## W6Mo3Cr3C7N5 (P1), +0.5% biaxial strain in the (001) plane
r²SCAN results
V/N: 9.8 Å^3/atom

## tetragonal Ba$_2$Mg$_2$AsSbF$_2$ (P4mm)
MGGAC results
remark: doubtful
direction-averaged hole mass m$_h$ (harmonic mean): 0.600 m_e

## TiRh4ZnCdAl (P4mm), +2% uniaxial strain along [001]
SevenNet-0 (machine-learned potential) results
V/N: 14.8 Å^3/atom

## orthorhombic BaCuPb$_2$ (Cmcm)
HSE results
lowest optical-branch frequency at the BZ center (negative for an imaginary mode): 27.26 cm⁻¹

## orthorhombic VPdPt (Pmmm)
PET-OMat-S (machine-learned potential) results
V/N: 14.6 Å^3/atom

## cubic Cr$_4$AgHgSe$_8$ (F$\bar{4}$3m), ferromagnetic alignment
WC results
magnetization M: 0.80 μB/atom

## 2H-NbSe2 (P63/mmc)
r2SCAN+D3(BJ) results
remark: doubtful: a label or description may not fit the structure that was computed
heat of formation: -0.98 eV per atom

## monoclinic ThZrTiO$_6$ (Cm), uniaxial strain ∥ [100]: +0.8%
r2SCAN+rVV10 results
remark: doubtful
electron band mass: 3.79 m_e

## HfZrGe2O8 (P-42m)
r²SCAN results
heat of formation: -2.57 eV per atom

## tetragonal V$_7$Pt (I4/mmm)
MACE-MPA-0 (machine-learned potential) results
remark: without LO-TO splitting
highest-frequency Γ mode without LO–TO splitting: 272 cm⁻¹

## monoclinic BaFe$_2$As$_4$O$_{14}$ (C2/c), at the lattice parameters of BaFe$_2$P$_4$O$_{14}$
r²SCAN results
magnetization M: 0.48 μB/atom

## monoclinic Pb$_5$SnS$_5$Se (Pm), uniaxial strain ∥ [100]: -2%
HSE results
calculated lowest direct band-gap energy E$_{dir}$: 0.512 eV

## alpha-TiPt
MEAM (force field) results
V/N: 15.8 Å^3/atom
observed: TiPt (Pm-3m): volume 16.26 Å³/atom (diffraction)

## orthorhombic NbMo$_6$ (Fmmm)
GGA-PBEsol results
lowest optical-branch frequency at the BZ center (negative for an imaginary mode): 62.64 cm⁻¹

## monoclinic bismuth selenoiodide (P2$_1$/m)
rev-vdW-DF2 results
median optical transition energy: 3.305 eV

## tetragonal bismuth oxyselenide (I4/mmm)
LDA results
calculated lowest direct band-gap energy E$_{dir}$: 1.368 eV